When ordered V2W1.5Mo0.5O11 (space group P1) is calculated with r2SCAN+rVV10, the V/N is 12.7 Å3/atom.
We ran HSE06 hybrid DFT on ordered Li3Sb0.5As0.5 (space group I4_1/amd) and found that its V/N is 15.8 Å3/atom.
When a (10-14)-oriented surface of ordered W1.5Mo1.5Al (space group R32) is calculated with r2SCAN meta-GGA, the surface energy per unit area is 3.13 J/m2.
Experimentally, Al (Fm-3m) has a mean surface energy of 1.08 J/m² (solid at melting point). We ran r2SCAN meta-GGA on Al (aluminium) (space group Pm) and found that its average surface energy of the equilibrium crystal shape is 0.54 J/m2, its Wulff area ratio A_{hkl}/A_total for the dominant form is 55 %, its degree of flatness of the equilibrium particle shape is 2.47, its particle elongation (Gibbs–Wulff construction) is 1.07, its Wulff shape sphericity Ψ is 0.75 and its formation energy ΔE_f for a 5 nm crystallite is 0.163 eV per atom.
When WTiCu2Ag2Rb2S8 (space group Pma2) is calculated with r2SCAN meta-GGA (remark: the magnetic order is undecided), the largest atomic magnetic moment is 0.16 μB, the μ_0M_s is 0.01 T, the magnitude of the spin polarisation of the Fermi-level density of states is 26 % and the ferromagnetic stabilization energy relative to the lowest competing magnetic order is 0.0 meV per magnetic atom.
We ran r2SCAN+rVV10 on In3BiTe4 (space group I4/mmm) and found that its formation enthalpy is -0.32 eV per atom.
We ran HSE06 hybrid DFT on PaLi2I6 (space group Pnma) and found that its calculated direct band gap is 3.23 eV and its calculated energy gap including spin-orbit interaction is 3.00 eV.
When SnAl2O4 (space group Ama2) is calculated with HSE06 hybrid DFT, the calculated bandgap is 4.69 eV.
We ran HSE06+D3 on Bi2Sr4S7 (space group R-3m) and found that its V/N is 25.6 Å3/atom.
When Ta5Pd2N4 (space group P6_3/mmc) (without spin polarization) is calculated with r2SCAN meta-GGA, the V/N is 12.3 Å3/atom.
As measured, InPd (Pm-3m) has a formation enthalpy of -122.8 kJ/mol (powder, 320 K, liquid-tin solution calorimetry). We ran DFT-LDA on B2 InPd and found that its formation enthalpy is -0.54 eV per atom.
We ran r2SCAN+rVV10 on a (001)-oriented surface of MoZnTeO6 (space group P2_12_12) and found that its IP is 8.13 eV.
We ran r2SCAN meta-GGA on a (0001)-oriented surface of AlB2-type scandium diboride and found that its surface energy per unit area is 3.44 J/m2.
When Li2SrSiO4 (lithium strontium orthosilicate) (space group I-42m) is calculated with HSE06 hybrid DFT, the calculated bandgap is 6.96 eV.
We ran r2SCAN meta-GGA on a neutral Mg vacancy in Mg2Ni3Pt (space group P63/mmc) and found that its net moment change per monovacancy (ΔM_vac) is 1.34 μB.
We ran r2SCAN meta-GGA on InHf3N (space group Pm-3m) and found that its density is 12.50 g/cm3, its energy relative to competing phases is 165 meV/atom, its cohesive energy per atom is 6.05 eV per atom and its density of states at the Fermi energy is 0.57 per eV per atom.
We ran r2SCAN+rVV10 on a (11-22)-oriented surface of Bi2Tl (space group P6/mmm) and found that its surface energy per unit area is 0.47 J/m2.
We ran HSE06+D3 on Cu2LiSbS4 (space group I-42m) and found that its V/N is 19.2 Å3/atom.
We ran r2SCAN+rVV10 on Sr6BeTh6F30 (space group R-3) and found that its calculated direct band gap is 0.99 eV.
When AlGeO6As (space group P1) is calculated with r2SCAN+rVV10, the density is 3.76 g/cm3, the energy relative to competing phases is 103 meV/atom and the cohesive energy per atom is 5.14 eV per atom.
We ran r2SCAN+U on Nd3Cu2HfPO28S3Te4 (space group P1) (remark: 4f moments left out) and found that its largest atomic magnetic moment is 0.73 μB.
When CsNb3O8 (space group Cmcm) is calculated with HSE06 hybrid DFT, the V/N is 16.4 Å3/atom.
When MoTa2N3 (space group P-62m) is calculated with r2SCAN meta-GGA, the modulus of rigidity (G) is 207 GPa and the Young's modulus is 520 GPa.
Experiment gives YZnAsO (P4/nmm) a band gap of 1.9 eV (optical). We ran HSE06 hybrid DFT on YZnAsO (space group R-3m) and found that its calculated direct band gap is 1.59 eV and its calculated energy gap including spin-orbit interaction is 1.41 eV.
We ran r2SCAN meta-GGA on a (110)-oriented surface of LaWN3 (lanthanum tungsten nitride) (space group C2/c) and found that its IP is 4.90 eV.
We ran r2SCAN meta-GGA on RuO2 (ruthenia) (space group Pbcn) and found that its average surface energy of the equilibrium crystal shape is 1.46 J/m2, its Wulff area ratio A_{hkl}/A_total for the dominant form is 41 %, its degree of flatness of the equilibrium particle shape is 1.07, its particle elongation (Gibbs–Wulff construction) is 1.01, its Wulff shape sphericity Ψ is 0.93 and its formation energy ΔE_f for a 5 nm crystallite is -1.023 eV per atom.
We ran r2SCAN+U on K16CoMo7O32 (space group Pm) and found that its V/N is 18.4 Å3/atom.
When thiogallate-type cadmium aluminum selenide is calculated with r2SCAN meta-GGA, the optical dielectric constant calculated with r2SCAN is 5.52.
We ran r2SCAN meta-GGA on Mo7VGe4Si12 (space group P4/mmm) and found that its modulus of rigidity (G) is 176 GPa and its Young's modulus is 409 GPa.
When the (100) surface of Nb4CN2 (space group I4/mmm) is calculated with GGA-PBEsol, the work function Φ is 3.46 eV.
We ran r2SCAN meta-GGA on Pd3Ta2 (space group Pmmm) and found that its V/N is 15.9 Å3/atom.
We ran G0W0 with the Bethe-Salpeter equation (from r2SCAN) on Na6SeS5 (space group P31m) (remark: estimated for the indirect exciton, with the direct one at 2.96 eV) and found that its calculated G0W0+BSE optical gap is 2.04 eV.